DFT results

crystal, symmetry, case, theory, remark, result, experiment
W₃NbS₈, "P-6m2, hexagonal", -, r²SCAN+rVV10, -, theoretical VBM–CBM gap 0.00 eV, -
SrHfCu₁₀, "P6/mmm, hexagonal", -, PBEsol, -, average volume per atom 14.1 Å3/atom, -
PtVGeSi, "Pm, monoclinic", -, SCAN, -, electronic density of states near the Fermi level (within about 0.2 eV) 0.559 states/eV per atom, -
HfSi5C6, P3m1, -, MACE-MPA-0 (machine-learned potential), -, average volume per atom 11.5 Å3/atom, -
half-Heusler YNiSb, -, -, PBEsol, -, bulk elastic modulus 101 GPa, -
ScAgTi₂O₆, "I-42m, tetragonal", -, r2SCAN, -, theoretical minimum direct energy gap 2.067 eV, -
MnCo₂GaC, "P4/mmm, tetragonal", -, PBE, -, enthalpy of formation -0.10 eV/atom, -
hafnium(IV) chloride, "P2/c, monoclinic", -, LDA, -, average volume per atom 24.6 Å3/atom, volume 27.35 Å³/atom (diffraction)
Y₃BiO₄Se₂, "Amm2, orthorhombic", biaxially strained by -0.5% in the (010) plane, r²SCAN+rVV10, -, average electron effective mass 0.90 mₑ, -
H2TaNbO6, R-3, -, LDA, -, average electron effective mass 0.52 mₑ, -
MoFe, "Cmme, orthorhombic", uniaxially strained by -1% along [100], LDA, -, electronic density of states near the Fermi level (within about 0.2 eV) 0.782 states/eV per atom; electron spin polarization in an energy window around E_F 2.89 %; largest on-site spin moment 2.165 Bohr magnetons, -
HgTlTe, Pnma, -, optB88-vdW, -, average volume per atom 32.5 Å3/atom, -
Co3NiSi8, R-3m, at 10 GPa, PBE, -, electronic density of states near the Fermi level (within about 0.4 eV) 0.254 states/eV per atom, -
ordered Sn₀.₂₅Si₁.₇₅GeC, "P3m1, trigonal", biaxially strained by +0.8% in the (0001) plane, PET-OMat-S (machine-learned potential), -, energy relative to the unstrained structure 1.125 meV per atom; avg. in-plane stress (+ = tension) 1.383 GPa, -
Cu₂CdSiO₄, "P-3m1, trigonal", -, PBE, -, magnetic moment per atom 0.06 μB/atom, -
Hf3NbO8, P4/mmm, -, MACE-MPA-0 (machine-learned potential), -, average volume per atom 10.8 Å3/atom, -
GaAl2Sb3, Cc, -, PET-OMAD-S (machine-learned potential), -, average volume per atom 28.9 Å3/atom, -
Mg₁₀ZnPb, "P-62m, hexagonal", -, PBE, -, average volume per atom 22.6 Å3/atom, -
ordered Hf₀.₅Zr₀.₂₅Ti₀.₂₅Si, "Pmm2, orthorhombic", -, PET-OMat-S (machine-learned potential), -, frequency of the lowest Γ-point optical mode (negative values denote imaginary frequencies) -89.42 cm-1, -
ordered Si₀.₅Ge₀.₂₅Sn₀.₂₅, "P-4m2, tetragonal", uniaxially strained by -1% along [001], GFN1-xTB (tight binding), -, average volume per atom 24.9 Å3/atom, -
chalcopyrite ZnGeAs2, I-42d, "+1.5% uniaxial strain along [001], other dimensions held", LDA, doubtful: so small a gap may close between the k-points, theoretical VBM–CBM gap 0.06 eV, unstrained ZnGeAs2 (I-42d): band gap 1.15 eV
Sr₆CN₂S, "P4/mmm, tetragonal", -, PBEsol, -, theoretical VBM–CBM gap 0.00 eV, -
ScTlSe₂, "R-3m, rhombohedral", -, r2SCAN, without LO-TO splitting, highest-frequency Γ mode without LO–TO splitting 265 cm-1, -
BaGdCuSe3, Cmcm, -, PBE+U, -, cell length a 4.211 Å; b 14.10 Å; unit cell dimension c 10.80 Å, "a = 4.184, b = 13.893, c = 10.669 Å (153 K, diffraction, on the paper's own axes)"
Co, Fm-3m, -, CHGNet 0.3.0 (machine-learned potential), -, bulk elastic modulus 121 GPa, bulk modulus 187 GPa (fcc)
CaMoS₂Cl, "I-4m2, tetragonal", -, PET-OMat-S (machine-learned potential), -, average volume per atom 24.6 Å3/atom, -
ordered Ta₀.₅Nb₀.₅WSi₄, "Cmmm, orthorhombic", "100% unlike-species pairs, Cmmm ordering", PET-OMAD-S (machine-learned potential), -, energy per atom referenced to the Cmm2-ordered phase with 50% unlike pairs 2.909 meV per atom, -
wurtzite beryllium telluride, -, -, PBE, -, calculated density 4.996 g/cc; mean nearest-neighbor separation 2.449 Å; cell length a 3.990 Å; unit cell dimension c 6.586 Å; minimum distance from Be to any other atom 2.449 Å, "BeTe (zincblende, F-43m): density 5.09 g/cm³ (calculated (X-ray) density)"
RbAu5, P6/mmm, on the lattice of BaAu5, revPBE, -, electronic density of states near the Fermi level (within about 0.2 eV) 0.202 states/eV per atom, -
rutile TiO2, P42/mnm, -, vdW-DF2, -, theoretical minimum direct energy gap 1.668 eV, smallest direct gap 3.2 eV (rutile)
V₂CoNiSi₂, "R3m, rhombohedral", -, PBE, -, electronic density of states near the Fermi level (within about 0.2 eV) 0.961 states/eV per atom; electron spin polarization in an energy window around E_F 50.20 %; largest on-site spin moment 0.406 Bohr magnetons, -
wurtzite magnesium telluride, -, external pressure of 3 GPa, PBE+D3, -, average volume per atom 31.0 Å3/atom, MgTe (P63mc) at ambient pressure: volume 32.42 Å³/atom (diffraction)